Calculated properties

According to r2SCAN, Ag₃Br₂F₆Ir (No. 12) has a net magnetic moment of 0.00 μB per atom. At the r2SCAN+U+rVV10 level, LiTi2Cl6 (C2/m) shows a net magnetic moment of 0.33 μB per atom. According to r2SCAN+rVV10, C₈H₂₀Cl₄O₆Tc (No. 43) has a net magnetic moment of 0.08 μB per atom. At the r2SCAN level, Cr₄Mo₃V (No. 47) shows a net magnetic moment of 0.12 μB per atom. At the r2SCAN level, B₂Fe₅Nb₂Si (No. 127) shows a net magnetic moment of 0.00 μB per atom. According to r2SCAN, GeMnSc (No. 129) has a net magnetic moment of 0.00 μB per atom. When AsMnPt5 (P4/mmm) is measured, the saturation moment per atom is 0.5059 μB (tetragonal MgPt5As-type, powder, 1.8 K, field-dependent magnetisation). According to r2SCAN, AsMnPt₅ (No. 123) has a net magnetic moment of 0.68 μB per atom. According to r2SCAN, Eu₃O₁₄Sb₃Zn₂ (No. 166) has a net magnetic moment of 0.82 μB per atom. According to r2SCAN, Fe₅PdPt₆ (No. 65) has a net magnetic moment of 1.60 μB per atom. At the r2SCAN level, Fe6CN (R-3) shows a net magnetic moment of 1.80 μB per atom. At the r2SCAN+rVV10 level, FeKSe₃U (No. 63) shows a net magnetic moment of 0.17 μB per atom. At the r2SCAN level, TlPuVO6 (C2) shows a net magnetic moment of 0.22 μB per atom. According to r2SCAN, CaCoP (No. 198) has a net magnetic moment of 0.00 μB per atom. According to r2SCAN, CaIn₆Ni₆ (No. 71) has a net magnetic moment of 0.05 μB per atom. At the r2SCAN level, Ca₂N₃Np (No. 12) shows a net magnetic moment of 0.33 μB per atom. According to r2SCAN, C₃S₂Y₆ (No. 12) has a net magnetic moment of 0.07 μB per atom. According to r2SCAN, Na3Cr2US6 (C2/m) has a net magnetic moment of 0.75 μB per atom. At the r2SCAN level, CuF₅Ru (No. 44) shows a net magnetic moment of 0.29 μB per atom. According to r2SCAN+rVV10, ordered Ta₀.₅Nb₀.₅Se₂ (No. 187) has a net magnetic moment of 0.28 μB per atom. At the r2SCAN level, BiGdO₆RaSr (No. 15) shows a net magnetic moment of 0.00 μB per atom. At the r2SCAN level, FeGaIrRu (No. 216) shows a net magnetic moment of 1.05 μB per atom. At the r2SCAN level, Ge₂Pd₂U (No. 139) shows a net magnetic moment of 0.00 μB per atom. According to r2SCAN, CuNi4InSe8 (F-43m) has a net magnetic moment of 0.29 μB per atom. According to r2SCAN+U, O₆SnSr₂V (No. 14) has a net magnetic moment of 0.10 μB per atom.